Computed values

At the HSEsol level, ordered In0.75Ga0.25N [Pm] (+3% [010] uniaxial strain) shows a calculated Eg (direct) of 0.963 eV.

According to rVV10, ReSeTe [P-3m1] has a net magnetization of 0.2 μ_B/atom.

According to DFT (r2SCAN), ordered Sn0.125Si0.375Ge0.5 [Cm] ((001) in-plane biaxial strain of +0.8%) has a strain energy Es of 1.634 meV per atom and an average in-plane stress (σxx + σyy)/2 (tensile > 0) of 1.408 GPa.

Experiment gives unstrained TiTe2 (P-3m1) a volume of 26.76 Å³/atom (diffraction). According to DFT-LDA, 1T-TiTe2 [P-3m1] (-2.4% biaxial strain in the (0001) plane) has a V/N of 24 Å3/atom.

At the PET-OMat-S (machine-learned potential) level, Mn3S4 [Fd-3m] (remark: not the ground state) shows a lowest Γ-point phonon frequency excluding acoustic modes (imaginary reported as negative) of 100.8 cm-1.

Experiment gives AgCl (Fm-3m) a band gap of 3.25 eV (0 K, indirect). At the DFT (PBE) level, rock-salt AgCl [Fm-3m] shows a calculated energy band gap of 0.8 eV.

According to MACE-MPA-0 (machine-learned potential), Ga7N3As3P [R3m] has an incompressibility of 75 GPa.

According to vdW-DF-C09, YGe2TaO6 [Fm-3m] has a calculated energy band gap of 1.3 eV.

At the PBE+D3(BJ) level, Ga4TeSeS2 [P3m1] (-2.4% biaxial strain in the (0001) plane) shows a strain energy Es of 10.68 meV per atom and an average in-plane stress (σxx + σyy)/2 (tensile > 0) of -2.953 GPa.

According to DFT (r2SCAN), W2Mo2GeSi7 [P4mm] ((001) in-plane biaxial strain of +2.4%) has a near-Fermi-level density of states (DOS, window half-width ≈ 0.4 eV) of 0.097 states/eV per atom, a strain energy Es of 23.05 meV per atom and an average in-plane stress (σxx + σyy)/2 (tensile > 0) of 10.93 GPa.

According to DFT (r2SCAN), Ge2Sb2Te5 [Cm] ((100) in-plane biaxial strain of +3.6%) has an ε⊥ (normal to the (100) plane) of -2.704 %.

According to PBE+D3(BJ), ordered WS1.25Se0.75 [Pm] ((001) in-plane biaxial strain of -1%) has a cell parameter a of 5.484 Å, a length of lattice vector b of 3.167 Å, a unit cell dimension c of 12.45 Å, a ρ_calc of 8.698 g/cm³, an average nearest-neighbor distance of 2.433 Å and a d_min(Se–first shell) of 2.518 Å.

At the HSE06@PBE level, ordered GaSe0.625S0.375 [P3m1] shows a calculated Eg (direct) of 1.606 eV.

According to CHGNet 0.3.0 (machine-learned potential), TiNbO4 [Cmmm] (at 4 GPa) has a V/N of 11 Å3/atom.

At the PET-OMat-S (machine-learned potential) level, Pt3CoAl4 [R3] shows a shear modulus (VRH average) of 75.05 GPa, an E_VRH of 197.0 GPa, a C11 of 281.3 GPa, a C12 of 129.4 GPa, a C13 of 121.7 GPa and a C33 of 268.9 GPa.

At the SevenNet-0 (machine-learned potential) level, Au2PdPbO4 [I-4m2] shows a V/N of 15 Å3/atom.